Relaxed structures from a DFT study of interstitial Ar in HfSiO4 (I41/amd)

They can include metastable forms and reference structures, such as a clean host or a free molecule. Learned potentials proposed many of the starting structures, and made any amorphous part.

A periodic cell (ArHf16O64Si16, charge +1, atomic moments summing to 0.9 μB), relaxed in r2SCAN with forces of up to 0.27 eV/Å left:
97
Lattice="6.5812 -6.5812 5.9708 6.5812 6.5812 5.9708 -6.5812 -6.5812 5.9708" pbc="T T T"
O -1.202 -1.713 2.643
O 1.221 -1.867 2.678
Si 0.006 -1.694 3.742
Hf 3.309 1.681 3.747
O 3.331 -2.853 4.146
O 3.241 -0.426 4.078
O -0.005 -0.419 4.757
O -0.004 -2.863 4.859
Hf 0.044 -4.927 5.215
Si 3.286 -1.614 5.208
O 2.086 -4.935 5.631
O 4.496 -4.865 5.597
O -4.396 -4.755 5.596
O -1.982 -4.807 5.57
O 2.075 1.642 5.62
O 4.495 1.63 5.629
O 2.074 -1.623 6.292
O 4.511 -1.596 6.28
Si 3.298 -4.912 6.709
Si -3.139 -4.786 6.668
Hf 0.004 -1.636 6.726
Hf 6.592 -1.614 6.704
Si 3.279 1.642 6.716
Hf 6.511 4.756 6.716
O 0.006 -6.135 7.129
O 6.6 -3.687 7.098
O 6.603 0.41 7.121
O 6.538 2.794 7.097
O 5.96 -6.027 7.238
O 0.007 -3.695 7.16
Ar -5.092 -6.395 7.289
O -2.915 -6.061 7.735
O 3.317 -6.131 7.79
O -3.271 -3.671 7.824
O 3.287 -3.697 7.775
O 3.282 0.436 7.807
O 3.277 2.866 7.787
Hf -3.222 -8.34 8.213
Hf 3.292 -8.219 8.221
Si -0.005 -4.923 8.212
Hf 3.292 -1.634 8.207
Si 6.587 1.605 8.211
Si 6.414 -4.764 8.282
O -1.197 -8.236 8.617
O 1.232 -8.201 8.619
O 1.222 -1.615 8.646
O 5.373 -1.644 8.619
O 7.804 -1.631 8.625
O -1.21 -1.581 8.659
O -1.208 -4.907 9.314
O 1.206 -4.934 9.295
O 7.71 -4.866 9.289
O 5.373 1.626 9.267
O 7.809 1.654 9.277
O 5.281 -4.733 9.397
Si 0.019 -8.207 9.688
Hf 3.244 -4.921 9.726
Si 0.013 -1.604 9.733
Si 6.588 -1.63 9.705
Hf 9.874 1.643 9.707
Hf 3.311 1.671 9.693
O 3.316 -9.403 10.084
O 3.313 -6.985 10.115
O 3.31 -2.858 10.066
O 9.857 -2.852 10.124
O 9.887 -0.418 10.137
O 3.275 -0.417 10.183
O 0.004 -9.423 10.76
O 0.002 -6.999 10.768
O -0.037 -2.86 10.778
O 6.608 -2.832 10.804
O 6.583 -0.41 10.778
O 0.053 -0.421 10.878
Hf -0.03 -11.441 11.13
Si 3.304 -8.206 11.19
Hf -0.004 -4.953 11.18
Hf 6.566 -4.918 11.218
Si 3.305 -1.699 11.192
Si 9.859 -1.641 11.201
O 4.501 -4.95 11.642
O 2.065 -4.923 11.625
O 2.077 -8.211 12.258
O 4.511 -8.217 12.285
O 2.107 -1.934 12.265
O 4.523 -1.683 12.273
O 11.078 -1.688 12.276
O 8.658 -1.617 12.285
Si 3.286 -4.956 12.699
Hf 6.593 -1.628 12.678
O 6.597 -6.145 13.09
O 6.598 -3.708 13.109
O 3.265 -6.161 13.782
O 3.35 -3.765 13.809
Hf 3.295 -8.193 14.189
Si 6.598 -4.935 14.171
O 5.384 -4.951 15.263
O 7.798 -4.935 15.27

A periodic cell (ArHf42O168Si42), relaxed in r2SCAN:
253
Lattice="-13.1625 0 5.9708 -6.5812 -13.1625 0 3.2906 3.2906 14.927" pbc="T T T"
O -4.508 -8.179 0.328
Si -3.294 -4.914 0.742
O -7.112 -12.549 1.145
O -6.584 -10.21 1.15
O -9.893 -12.724 1.814
O -3.288 -6.121 1.831
O -3.291 -3.7 1.824
Si -6.736 -11.397 2.244
Si -6.58 -4.914 2.242
Hf -3.302 -1.63 2.24
O -1.21 -1.679 2.638
O -7.799 -8.21 2.658
O -5.364 -8.181 2.658
O -5.365 -1.636 2.66
O -11.956 -11.514 3.315
O -5.439 -11.46 3.276
O -7.797 -4.939 3.316
O -5.364 -4.917 3.322
O -7.859 -11.375 3.399
Hf -9.897 -11.508 3.748
Si -6.579 -8.208 3.736
Hf -9.869 -4.956 3.712
Hf -3.292 -4.919 3.738
Si -6.587 -1.638 3.734
O -9.893 -9.444 4.146
O -9.875 -7.018 4.145
O -9.775 -2.897 4.072
O -3.285 -2.853 4.148
O -3.283 -0.424 4.141
O -3.292 -6.99 4.158
O -13.14 -9.445 4.806
O -6.564 -9.42 4.825
O -13.159 -7.019 4.806
O -6.584 -6.996 4.819
O -6.592 -2.856 4.813
O 0.025 -0.456 4.75
O -6.589 -0.427 4.821
Hf -13.132 -11.513 5.21
Hf -6.574 -11.515 5.205
Si -9.876 -8.233 5.227
Hf -13.172 -4.969 5.211
Hf -6.583 -4.933 5.23
Si -9.874 -1.753 5.216
Si -3.288 -1.637 5.227
O -11.074 -11.518 5.644
O -15.167 -11.375 5.561
O -11.093 -4.961 5.641
O -8.658 -4.956 5.634
O -4.51 -4.927 5.644
O -2.079 -4.944 5.648
O -8.643 -11.536 5.662
O -17.583 -11.423 5.673
O -11.089 -2.092 6.224
O -15.234 -8.21 6.298
O -11.09 -8.238 6.309
O -8.656 -8.237 6.302
O -4.505 -8.21 6.315
O -8.672 -1.678 6.324
O -4.509 -1.644 6.3
O -2.078 -1.627 6.312
Si -9.859 -11.529 6.728
Si -16.29 -11.378 6.715
Hf -13.162 -8.243 6.721
Hf -6.581 -8.229 6.718
Si -9.871 -4.981 6.712
Si -3.295 -4.937 6.726
Hf -13.235 -1.781 6.705
Hf -6.573 -1.641 6.718
O -13.158 -10.306 7.137
O -6.563 -10.307 7.125
O -13.158 -6.188 7.135
O -6.581 -6.154 7.134
O -13.241 -3.793 7.095
O -6.585 -3.721 7.133
O -6.56 0.427 7.146
O 0.019 0.421 7.113
Ar -11.503 -0.053 7.416
O -9.863 -10.311 7.803
O -16.447 -10.196 7.812
O -9.88 -6.192 7.794
O -3.294 -6.152 7.808
O -9.799 -3.798 7.837
O -3.287 -3.719 7.801
O -3.289 0.419 7.805
O -9.34 0.635 7.82
Si -13.142 -11.515 8.226
Hf -16.456 -8.171 8.225
Hf -9.873 -8.248 8.213
Hf -3.291 -8.227 8.22
Si -13.17 -4.978 8.217
Si -6.579 -4.94 8.213
Hf -9.806 -1.786 8.222
Hf -3.282 -1.647 8.214
Si 0.012 1.635 8.199
O -14.378 -8.222 8.634
O -11.944 -8.245 8.632
O -7.798 -8.234 8.623
O -5.361 -8.232 8.628
O -7.776 -1.684 8.627
O -5.353 -1.647 8.623
O -1.209 -1.643 8.621
O -11.952 -2.047 8.694
O -11.911 -11.526 9.289
O -14.382 -4.951 9.297
O -11.946 -4.957 9.285
O -7.79 -4.958 9.3
O -5.361 -4.933 9.29
O -1.204 1.634 9.28
O 1.224 1.64 9.29
O -14.302 -11.416 9.37
Hf -16.39 -11.473 9.685
Si -13.16 -8.231 9.711
Si -6.581 -8.232 9.701
Hf -9.867 -4.973 9.714
Hf -3.29 -4.938 9.709
Si -13.168 -1.742 9.713
Si -6.559 -1.65 9.708
Si 0.009 -1.646 9.699
Hf -3.277 1.637 9.706
O -9.926 -0.446 10.034
O -9.871 -9.454 10.124
O -16.451 -9.423 10.131
O -9.878 -7.026 10.121
O -3.286 -7.013 10.134
O -9.801 -2.879 10.123
O -3.288 -2.862 10.118
O -3.28 -0.432 10.117
O -13.143 -9.431 10.81
O -6.584 -9.447 10.78
O -13.165 -7.013 10.789
O -6.577 -7.016 10.782
O -6.572 -2.862 10.787
O -6.577 -0.424 10.773
O 0.014 -0.428 10.777
O -13.253 -2.894 10.85
Hf -13.142 -11.505 11.207
Si -16.453 -8.209 11.208
Si -9.881 -8.239 11.202
Si -3.279 -8.232 11.212
Hf -13.171 -4.955 11.216
Hf -6.584 -4.938 11.194
Si -9.878 -1.628 11.168
Si -3.288 -1.646 11.197
Hf 0.007 1.648 11.191
O -17.663 -11.524 11.575
O -15.24 -11.53 11.602
O -11.091 -4.933 11.606
O -8.66 -4.949 11.609
O -4.511 -4.927 11.607
O -2.077 -4.922 11.607
O -4.496 1.643 11.611
O -2.064 1.647 11.61
O 2.081 1.691 11.624
O -11.094 -1.656 12.246
O -15.236 -8.215 12.287
O -11.095 -8.227 12.284
O -8.665 -8.227 12.276
O -4.503 -8.243 12.286
O -8.662 -1.599 12.25
O -4.508 -1.636 12.271
O -2.073 -1.64 12.275
Si -16.464 -11.517 12.677
Hf -13.165 -8.231 12.701
Hf -6.601 -8.213 12.68
Si -9.876 -4.934 12.688
Si -3.293 -4.918 12.683
Hf -13.167 -1.655 12.686
Hf -6.583 -1.641 12.68
Hf -0.001 -1.644 12.68
Si -3.281 1.65 12.688
O -13.169 -10.304 13.111
O -6.584 -10.292 13.108
O -13.163 -6.158 13.111
O -6.601 -6.132 13.082
O -13.156 -3.725 13.127
O -6.59 -3.709 13.097
O -6.583 0.427 13.105
O -0.009 0.433 13.091
O -16.46 -10.301 13.76
O -9.875 -10.296 13.766
O -9.883 -6.147 13.769
O -3.296 -6.133 13.76
O -9.87 -3.711 13.758
O -3.293 -3.699 13.76
O -9.886 0.432 13.761
O -3.288 0.435 13.768
Hf -9.883 -8.222 14.182
Hf -3.354 -8.182 14.199
Si -13.161 -4.944 14.195
Si -6.586 -4.927 14.175
Hf -9.874 -1.639 14.166
Hf -3.293 -1.628 14.178
Si -6.589 1.641 14.187
Si -0.023 1.645 14.172
O -5.437 -8.123 14.519
O -14.383 -8.237 14.607
O -11.954 -8.237 14.611
O -7.829 -8.226 14.595
O -7.804 -1.653 14.577
O -11.94 -1.645 14.586
O -5.368 -1.648 14.585
O -1.222 -1.625 14.595
O -14.38 -4.948 15.27
O -11.944 -4.946 15.271
O -7.801 -4.935 15.255
O -5.367 -4.921 15.253
O -7.806 1.642 15.265
O -5.372 1.647 15.264
O 1.192 1.612 15.255
O -1.229 1.653 15.26
Si -13.171 -8.238 15.693
Si -6.601 -8.214 15.661
Hf -9.872 -4.933 15.672
Hf -3.286 -4.885 15.664
Si -6.588 -1.651 15.658
Hf -9.872 1.649 15.677
Hf -3.298 1.658 15.672
O -16.439 -9.445 16.096
O -9.87 -9.44 16.079
O -9.875 -7.004 16.085
O -9.867 -2.856 16.077
O -3.29 -2.832 16.082
O -9.876 -0.422 16.085
O -3.296 -0.408 16.091
O -6.585 -7.004 16.747
O -13.161 -2.862 16.747
O -6.587 -2.864 16.745
O -6.594 -0.433 16.726
O -13.178 -9.453 16.779
O -13.176 -7.018 16.768
Si -9.882 -8.225 17.157
Hf -13.163 -4.939 17.171
Hf -6.579 -4.939 17.162
Si -9.872 -1.643 17.159
Hf -6.578 1.636 17.171
O -11.085 -4.936 17.579
O -8.653 -4.931 17.57
O -8.65 1.63 17.606
O -4.505 1.671 17.575
O -11.096 -8.244 18.225
O -11.089 -1.66 18.236
O -8.658 -1.639 18.243
O -15.243 -8.236 18.285
Hf -13.166 -8.223 18.684
Si -9.866 -4.942 18.652
Si -9.869 1.662 18.682
O -13.169 -6.126 19.059
O -13.163 -3.704 19.064
O -6.618 2.832 19.145
O -9.954 0.412 19.727
O -9.818 2.845 19.816
Si -13.164 -4.916 20.149
O -11.957 -1.655 20.552

A periodic cell (ArHf42O168Si42, charge +2), relaxed in r2SCAN with forces of up to 0.11 eV/Å left:
253
Lattice="-13.1625 0 5.9708 -6.5812 -13.1625 0 3.2906 3.2906 14.927" pbc="T T T"
O -4.517 -8.233 0.327
Si -3.303 -4.936 0.748
O -6.582 -12.724 1.169
O -6.582 -10.301 1.161
O -9.84 -12.74 1.83
O -3.3 -6.153 1.828
O -3.314 -3.716 1.824
Si -6.568 -11.511 2.249
Si -6.59 -4.955 2.241
Hf -3.292 -1.644 2.244
O -7.801 -8.229 2.641
O -5.405 -1.557 2.615
O -5.369 -8.224 2.655
O -1.222 -1.643 2.659
O -11.877 -11.574 3.285
O -7.782 -11.513 3.328
O -7.802 -4.944 3.32
O -5.371 -4.945 3.313
Hf -9.828 -11.526 3.741
Si -6.592 -8.227 3.724
Hf -9.878 -4.956 3.739
Hf -3.3 -4.936 3.733
Si -6.592 -1.63 3.737
O -9.882 -9.453 4.135
O -9.88 -7.015 4.137
O -3.314 -2.86 4.139
O -3.286 -0.433 4.149
O -3.283 -7.002 4.16
O -9.889 -2.871 4.168
O -13.133 -9.434 4.799
O -6.607 -9.44 4.808
O -13.167 -6.995 4.82
O -6.609 -7.012 4.807
O -6.563 -2.857 4.801
O -6.595 -0.424 4.825
O -0.003 -0.422 4.819
Hf -6.567 -11.518 5.232
Si -9.908 -8.235 5.204
Hf -13.172 -4.922 5.232
Hf -6.589 -4.931 5.219
Si -3.294 -1.649 5.228
Hf -13.149 -11.518 5.279
Si -9.883 -1.653 5.252
O -17.679 -11.505 5.639
O -11.078 -11.522 5.634
O -8.645 -11.52 5.64
O -11.099 -4.93 5.634
O -8.663 -4.932 5.634
O -4.514 -4.935 5.636
O -2.076 -4.941 5.647
O -15.251 -11.516 5.669
O -15.251 -8.242 6.28
O -11.114 -8.226 6.289
O -8.696 -8.232 6.288
O -4.545 -8.232 6.282
O -8.66 -1.653 6.318
O -2.075 -1.656 6.306
O -11.101 -1.649 6.324
O -4.507 -1.649 6.311
Si -16.472 -11.513 6.739
Si -9.866 -11.522 6.716
Hf -13.186 -8.213 6.692
Hf -6.669 -8.229 6.677
Si -9.883 -4.926 6.711
Si -3.301 -4.941 6.718
Hf -6.582 -1.655 6.721
Hf -13.172 -1.643 6.733
O -13.167 -10.298 7.131
O -6.591 -10.298 7.13
O -6.595 -6.163 7.128
O -13.176 -6.147 7.132
O -13.176 -3.714 7.132
O -6.588 -3.727 7.119
O -6.576 0.427 7.135
O 0.008 0.431 7.134
O -16.471 -10.295 7.814
O -9.879 -10.304 7.79
O -3.344 -6.166 7.798
O -9.892 -6.147 7.778
O -9.879 -3.714 7.798
O -3.281 -3.734 7.809
O -9.892 0.433 7.811
O -3.283 0.425 7.796
Si -13.164 -11.516 8.204
Hf -16.47 -8.222 8.208
Hf -9.918 -8.221 8.176
Hf -3.587 -8.233 8.169
Si -13.174 -4.93 8.209
Si -6.594 -4.939 8.202
Hf -9.876 -1.638 8.222
Hf -3.288 -1.648 8.207
Si -0.001 1.646 8.211
O -14.403 -8.209 8.589
O -11.967 -8.229 8.603
O -7.876 -8.233 8.615
O -5.502 -8.245 8.592
O -5.362 -1.661 8.624
O -1.214 -1.659 8.624
O -11.951 -1.637 8.633
O -7.797 -1.648 8.626
O -18.519 -11.504 9.303
O -14.375 -11.527 9.284
O -11.946 -11.522 9.284
O -14.388 -4.925 9.293
O -11.958 -4.926 9.289
O -7.807 -4.934 9.281
O -5.381 -4.925 9.288
O -1.215 1.64 9.293
O 1.211 1.649 9.296
Hf -16.451 -11.501 9.714
Si -13.192 -8.219 9.655
Si -6.689 -8.232 9.713
Hf -9.877 -4.916 9.684
Hf -3.318 -4.922 9.705
Si -6.579 -1.666 9.698
Si 0.002 -1.664 9.706
Si -13.167 -1.634 9.709
Hf -3.272 1.64 9.694
O -16.427 -9.428 10.137
O -9.868 -9.443 10.098
O -9.846 -6.989 10.07
O -3.498 -6.999 10.123
O -3.288 -2.865 10.122
O -9.876 -2.846 10.117
O -9.861 -0.41 10.128
O -3.283 -0.432 10.106
O -13.21 -9.428 10.747
O -13.164 -7.008 10.748
O -6.608 -9.446 10.784
O -6.606 -7.016 10.778
O -13.168 -2.851 10.789
O -6.588 -2.866 10.791
O -6.569 -0.447 10.782
O -0.004 -0.448 10.789
Si -9.824 -8.202 11.127
Hf -6.551 1.59 11.127
Si -16.429 -8.211 11.216
Si -3.323 -8.215 11.192
Hf -13.17 -4.905 11.181
Hf -6.589 -4.93 11.189
Si -9.872 -1.631 11.2
Si -3.295 -1.641 11.192
Hf -0.008 1.628 11.202
O -17.65 -11.504 11.613
O -15.203 -11.473 11.618
O -2.065 -4.996 11.58
O -11.095 -4.919 11.6
O -8.658 -4.915 11.595
O -4.509 -4.914 11.61
O -4.461 1.609 11.576
O -2.06 1.663 11.627
O 2.059 1.66 11.621
O -8.633 -8.214 12.248
O -11.035 -8.142 12.198
O -4.5 -8.259 12.306
O -15.245 -8.179 12.346
O -11.088 -1.632 12.28
O -8.655 -1.633 12.279
O -4.512 -1.634 12.273
O -2.081 -1.643 12.275
Hf -13.074 -8.204 12.53
Si -16.431 -11.499 12.69
Hf -6.548 -8.238 12.689
Si -3.277 -4.951 12.672
Si -9.872 -4.897 12.669
Hf -0.004 -1.652 12.692
Hf -13.164 -1.642 12.696
Hf -6.59 -1.64 12.699
Si -3.276 1.662 12.705
O -12.502 -10.331 12.878
O -6.586 -10.297 13.11
O -13.143 -6.177 13.078
O -6.592 -6.163 13.1
O -13.165 -3.732 13.1
O -6.583 -3.717 13.098
O -0.016 0.429 13.11
O -6.656 0.488 13.09
O -13.797 -10.05 13.626
O -9.855 -6.124 13.743
O -3.271 -3.73 13.749
O -16.474 -10.277 13.777
O -9.848 -10.28 13.807
O -3.295 -6.162 13.759
O -9.867 -3.694 13.763
O -3.304 0.44 13.785
O -9.858 0.452 13.773
Hf -9.811 -8.159 14.051
Hf -3.296 -8.221 14.199
Si -13.141 -4.953 14.168
Si -6.577 -4.938 14.171
Hf -3.292 -1.666 14.161
Hf -9.875 -1.617 14.18
Si -0.02 1.647 14.19
Si -6.652 1.623 14.252
O -11.915 -8.246 14.447
O -7.832 -8.276 14.639
O -5.38 -8.218 14.588
O -1.228 -1.651 14.592
O -11.946 -1.649 14.595
O -7.798 -1.636 14.601
O -5.369 -1.632 14.586
Ar -14.437 -7.782 15
O -11.922 -4.943 15.244
O -5.358 -4.94 15.245
O -14.353 -5.011 15.264
O -7.791 -4.93 15.252
O -5.39 1.644 15.271
O 1.195 1.643 15.272
O -1.248 1.665 15.266
O -7.823 1.475 15.378
Si -6.577 -8.234 15.684
Hf -9.846 -4.871 15.67
Hf -3.294 -4.939 15.666
Si -6.579 -1.662 15.677
Hf -9.891 1.638 15.703
Hf -3.326 1.566 15.686
Si -12.082 -8.493 16.029
O -16.497 -9.419 16.06
O -9.793 -6.932 16.113
O -3.303 -2.864 16.072
O -9.866 -2.834 16.085
O -9.905 -0.414 16.098
O -3.296 -0.438 16.085
O -10.438 -9.209 16.165
O -6.574 -7.013 16.747
O -13.156 -2.893 16.746
O -6.578 -2.884 16.743
O -13.026 -9.541 16.785
O -12.651 -7.148 16.794
O -6.554 -0.469 16.783
Hf -13.113 -4.964 17.152
Hf -6.577 -4.944 17.156
Si -9.882 -1.628 17.177
Hf -6.613 1.572 17.224
Si -9.834 -8.065 17.262
O -11.068 -4.888 17.578
O -8.642 -4.899 17.581
O -4.517 1.606 17.582
O -8.678 1.678 17.619
O -15.201 -8.186 18.164
O -8.661 -1.629 18.247
O -11.097 -1.643 18.254
O -11.014 -8.158 18.381
Hf -13.157 -8.236 18.714
Si -9.855 -4.91 18.662
Si -9.898 1.664 18.685
O -13.189 -6.159 19.045
O -13.174 -3.734 19.051
O -6.593 2.857 19.107
O -9.897 0.443 19.754
O -9.886 2.881 19.759
Si -13.181 -4.943 20.136
O -11.96 -1.649 20.565

A periodic cell (ArHf42O168Si42, charge -2), relaxed in r2SCAN with forces of up to 0.14 eV/Å left:
253
Lattice="-13.1625 0 5.9708 -6.5812 -13.1625 0 3.2906 3.2906 14.927" pbc="T T T"
O -4.51 -8.234 0.324
Si -3.303 -4.937 0.753
O -6.579 -10.307 1.143
O -6.567 -12.739 1.153
O -9.863 -12.738 1.822
O -3.3 -6.153 1.826
O -3.294 -3.717 1.826
Si -6.573 -11.521 2.227
Si -6.573 -4.946 2.228
Hf -3.282 -1.646 2.233
O -7.798 -8.238 2.624
O -5.371 -8.223 2.63
O -5.358 -1.653 2.649
O -1.225 -1.599 2.631
O -11.932 -11.534 3.317
O -7.791 -11.518 3.303
O -7.792 -4.939 3.3
O -5.359 -4.94 3.308
Hf -9.85 -11.523 3.734
Si -6.587 -8.223 3.71
Hf -9.877 -4.961 3.699
Hf -3.281 -4.934 3.737
Si -6.575 -1.659 3.728
O -9.865 -9.457 4.132
O -9.844 -7.042 4.115
O -3.287 -6.997 4.147
O -9.894 -2.887 4.145
O -3.281 -2.858 4.147
O -3.287 -0.431 4.145
O -13.157 -9.453 4.801
O -6.609 -9.428 4.795
O -13.183 -7.029 4.809
O -6.583 -7.001 4.777
O -6.57 -2.876 4.803
O -6.58 -0.436 4.797
O 0.032 -0.419 4.816
Hf -13.141 -11.518 5.215
Hf -6.543 -11.492 5.226
Si -9.859 -8.243 5.214
Hf -13.18 -4.955 5.223
Hf -6.58 -4.938 5.208
Si -9.88 -1.667 5.227
Si -3.285 -1.644 5.229
O -11.11 -5.092 5.536
O -17.656 -11.527 5.621
O -15.223 -11.518 5.625
O -11.067 -11.51 5.626
O -8.648 -11.51 5.628
O -8.666 -4.968 5.595
O -2.079 -4.956 5.631
O -4.505 -4.923 5.634
O -15.233 -8.232 6.3
O -11.082 -8.233 6.284
O -8.644 -8.234 6.292
O -4.502 -8.24 6.281
O -8.646 -1.7 6.285
O -4.508 -1.655 6.301
O -11.112 -1.617 6.268
O -2.094 -1.601 6.333
Si -9.921 -5.007 6.626
Si -16.44 -11.533 6.708
Si -9.856 -11.519 6.714
Hf -13.151 -8.225 6.709
Hf -6.568 -8.231 6.696
Si -3.288 -4.958 6.718
Hf -13.132 -1.66 6.734
Hf -6.57 -1.62 6.713
O -13.141 -10.282 7.123
O -6.606 -10.272 7.147
O -13.147 -6.157 7.132
O -6.517 -6.156 7.072
O -13.167 -3.739 7.119
O -6.504 0.473 7.066
O -0.062 0.466 7.149
O -6.62 -3.718 7.153
O -10.134 -3.767 7.592
O -9.835 -6.184 7.745
O -16.451 -10.291 7.765
O -9.865 -10.305 7.796
O -3.287 -6.176 7.791
O -3.274 -3.731 7.788
O -9.85 0.439 7.792
O -3.291 0.43 7.798
Si -13.139 -11.511 8.187
Si -6.596 -11.486 8.225
Hf -3.279 -8.311 8.176
Hf -16.451 -8.218 8.202
Hf -9.85 -8.238 8.218
Si -6.536 -4.972 8.185
Si -13.147 -4.94 8.218
Hf -9.774 -1.736 8.241
Hf -3.301 -1.652 8.212
O -7.68 -1.356 8.507
O -14.368 -8.231 8.611
O -11.935 -8.203 8.607
O -7.771 -8.229 8.611
O -5.348 -8.228 8.613
O -5.331 -1.654 8.649
O -1.231 -1.644 8.638
O -11.955 -1.728 8.654
O -14.364 -11.506 9.249
O -18.517 -11.5 9.266
O -11.935 -11.526 9.278
O -7.719 -5.18 9.263
O -14.383 -4.956 9.274
O -11.947 -4.94 9.319
O -5.332 -4.922 9.27
O -1.228 1.658 9.308
O 1.195 1.653 9.31
Hf -9.771 -4.892 9.547
O -9.09 -3.04 9.534
Hf -16.44 -11.478 9.657
Si -13.15 -8.216 9.688
Si -6.56 -8.227 9.697
Hf -3.284 -4.955 9.693
Si -0.038 -1.665 9.743
Si -13.198 -1.646 9.711
Si -6.596 -1.608 9.689
Hf -3.293 1.636 9.71
O -16.466 -9.397 10.04
O -9.91 -0.466 10.035
O -9.873 -9.465 10.124
O -9.82 -7.051 10.064
O -3.276 -7.008 10.12
O -3.283 -2.875 10.123
O -3.287 -0.437 10.122
O -6.594 -2.853 10.744
O -13.083 -9.423 10.766
O -6.576 -9.446 10.778
O -13.208 -7.017 10.78
O -6.536 -7.03 10.801
O -13.403 -2.843 10.796
O -6.624 -0.416 10.807
O -0.032 -0.443 10.812
Ar -10.888 -3.005 11.065
Hf -13.17 -11.477 11.186
Si -16.445 -8.235 11.178
Si -9.861 -8.223 11.183
Si -3.282 -8.225 11.188
Hf -13.167 -4.974 11.211
Hf -6.608 -4.935 11.173
Si -3.312 -1.657 11.197
Hf 0.002 1.642 11.197
O -17.709 -11.291 11.599
O -15.146 -11.155 11.564
O -2.08 -4.953 11.612
O -8.688 -4.949 11.585
O -4.523 -4.944 11.604
O -4.5 1.631 11.611
O -2.067 1.635 11.618
O 2.064 1.64 11.628
O -11.166 -5.352 11.748
Si -9.817 -0.551 11.664
O -15.228 -8.249 12.256
O -11.069 -8.228 12.28
O -8.644 -8.238 12.268
O -4.494 -8.238 12.275
O -2.1 -1.657 12.287
O -8.706 -1.583 12.347
O -4.531 -1.645 12.27
O -11.127 -1.165 12.533
Si -9.801 1.496 12.601
Hf -13.155 -8.226 12.681
Hf -6.574 -8.229 12.681
Si -9.891 -5.036 12.686
Si -3.306 -4.948 12.679
Hf -0.026 -1.656 12.709
Hf -13.183 -1.596 12.738
Hf -6.64 -1.64 12.681
Si -3.287 1.633 12.688
O -13.093 -10.279 13.121
O -6.576 -10.306 13.099
O -13.262 -6.172 13.132
O -6.599 -6.152 13.096
O -13.115 -3.719 13.098
O -6.603 -3.716 13.081
O -6.635 0.445 13.113
O -0.001 0.419 13.113
O -16.437 -10.36 13.741
O -9.936 -3.769 13.743
O -9.862 -10.317 13.771
O -9.759 -6.192 13.827
O -3.293 -6.164 13.758
O -3.301 -3.731 13.759
O -3.287 0.417 13.768
O -9.768 0.482 14.001
Hf -9.86 -8.248 14.182
Hf -3.281 -8.245 14.175
Si -13.165 -4.937 14.18
Si -6.591 -4.928 14.166
Hf -3.31 -1.654 14.17
Si 0.011 1.642 14.181
Si -6.571 1.662 14.191
Hf -9.901 -1.64 14.264
O -14.372 -8.26 14.591
O -11.933 -8.208 14.6
O -7.788 -8.249 14.592
O -5.357 -8.23 14.588
O -7.808 -1.682 14.624
O -1.229 -1.651 14.599
O -5.373 -1.642 14.586
O -11.974 -1.702 14.675
O -5.367 -4.936 15.237
O -11.95 -4.977 15.262
O -14.373 -4.907 15.27
O -7.791 -4.915 15.264
O -5.34 1.624 15.257
O -1.208 1.645 15.259
O 1.227 1.637 15.256
O -7.754 1.698 15.306
Si -13.157 -8.234 15.67
Si -6.572 -8.235 15.667
Hf -9.872 -4.959 15.66
Hf -3.293 -4.946 15.658
Si -6.58 -1.654 15.672
Hf -3.282 1.631 15.671
Hf -9.862 1.652 15.678
O -9.864 -9.459 16.089
O -16.453 -9.437 16.076
O -9.862 -7.024 16.103
O -9.896 -2.897 16.106
O -3.295 -2.87 16.074
O -3.284 -0.438 16.078
O -9.907 -0.453 16.158
O -6.577 -7.014 16.739
O -6.562 -2.872 16.75
O -6.584 -0.437 16.75
O -13.133 -9.443 16.759
O -13.176 -7.019 16.752
O -13.209 -2.878 16.79
Si -9.861 -8.243 17.169
Hf -13.171 -4.952 17.172
Hf -6.58 -4.947 17.155
Si -9.901 -1.685 17.192
Hf -6.578 1.639 17.167
O -11.097 -4.953 17.578
O -8.654 -4.944 17.578
O -8.647 1.646 17.598
O -4.5 1.623 17.576
O -15.228 -8.246 18.241
O -11.079 -8.238 18.243
O -8.669 -1.687 18.235
O -11.114 -1.692 18.272
Si -9.877 -4.948 18.65
Hf -13.15 -8.242 18.657
Si -9.873 1.631 18.664
O -13.159 -6.165 19.071
O -13.17 -3.732 19.08
O -6.553 2.843 19.067
O -9.87 0.405 19.732
O -9.88 2.851 19.739
Si -13.161 -4.949 20.151
O -11.962 -1.657 20.573
